crystal & space group & system & theory & remark & calculated band gap [eV] & experimental value \\
\hline
orthorhombic NiGe(001) surface & Pnma & 8.5 Å film & PBE & - & 0.00 & - \\
NbS2 & P63mc & two-dimensional structure, 4 layers & LDA & - & 0.00 & bulk NbS2 (2H, P63/mmc): band gap = 0 eV (a metal, no gap) \\
AuCl & I41/amd & - & LDA & - & 0.91 & - \\
Zn2CdS3(100) surface & Cmc21 & 17.8 Å film & r2SCAN & - & 2.56 & - \\
TaNbC2(10-10) surface & R-3m & 3.7 Å film & vdW-DF-cx & - & 0.00 & - \\
Ca2Au2Pb(100) surface & P4/mbm & 3.9 Å film & PBE+D3 & - & 0.00 & - \\
Al2PAs(11-20) surface & R3m & 9.9 Å film & PBE & - & 0.89 & - \\
arsenopyrite-type RuSbS(001) surface & - & 8.6 Å film & PBEsol & - & 0.00 & - \\
Ta2O5(010) surface & Cmmm & 6.5 Å film & PBE0@PBE & - & 4.49 & bulk Ta2O5 (phase not stated): band gap = 4.1 eV (approximate value) \\
SnGeSi2O8 & C2 & - & r2SCAN & - & 4.06 & - \\
HfNbN2 & P-6m2 & - & LDA & - & 0.00 & - \\
In3GaSe4 & Pm & two-dimensional structure, 1 layer & revPBE+D3(BJ) & - & 1.68 & - \\
Ga2Te3 & Cc & (010) surface, 6.4 Å film & HSE06@PBE & - & 1.20 & bulk Ga2Te3 (F-43m): band gap = 1.3 eV \\
rutile WO2(100) surface & - & 12.5 Å film & AM05 & - & 0.00 & - \\
SrMgSe2 & P4/mmm & - & HSE06@PBE & - & 1.76 & - \\
3R-MoSSe & - & two-dimensional structure, 3 layers & HSE06@PBE & - & 0.64 & MoSSe (P3m1): band gap = 1.96 eV (film, 1 layer, 13 K, scanning tunnelling spectroscopy) \\
In6SbAs2P3(10-10) surface & P31m & 6.5 Å film & PBE & - & 0.93 & - \\
3R-MoS2 & R3m & sheet, 4 layers & non-SCC DFTB+LJ (tight binding) & - & 1.86 & - \\
gamma-GaSe & - & two-dimensional structure, 3 layers & rVV10 & - & 0.81 & GaSe (R3m): band gap = 3.0 eV (film, doped, 2 layers, 77 K, Scanning tunnelling spectroscopy) \\
TlAlBr4 & C2/m & two-dimensional structure, 1 layer & LDA & - & 2.53 & - \\
W2S3Te & Pmn21 & two-dimensional structure, 1 layer & HSE06@PBE & - & 2.12 & - \\
MnFePdNi2Pt3 & Amm2 & - & PW91 & - & 0.00 & - \\
Cu2SeTe & Pmm2 & two-dimensional structure, 2 layers & PBE+D3(BJ) & - & 0.00 & - \\
CaSnO3 & Pnma & - & HSE06@PBE & - & 4.40 & band gap = 4.6 eV (powder, diffuse reflectance) \\
LaTaO4(010) surface & P2/c & 5.7 Å film & PBE0@PBE & - & 7.08 & - \\
Si-III(110) surface & - & 14.1 Å film, hydrogen-capped & RPBE & doubtful: the gap is so narrow that the bands may be crossed or inverted & 0.03 & bulk Si (Ia-3): band gap = 0.03 eV (far-infrared transmission) \\
K5BaSrSb3 & I-4m2 & - & r2SCAN & - & 0.93 & - \\
V2RhCoGe2 & Pmn21 & (100) surface, 3.7 Å film & r2SCAN & - & 0.00 & - \\
VCoSi & F-43m & - & HSE03 & - & 1.32 & - \\
TiPdSi2(010) surface & Pmn21 & 5.7 Å film & r2SCAN & - & 0.00 & - \\
SnSSe & P3m1 & two-dimensional structure, 2 layers & HSE06@PBE & - & 1.41 & SnSSe (alloy, P-3m1): band gap = 1.59 eV (nanostructure, diffuse reflectance) \\
Pb & - & (0001) film, about 12 Å thick & PBE & - & 0.00 & - \\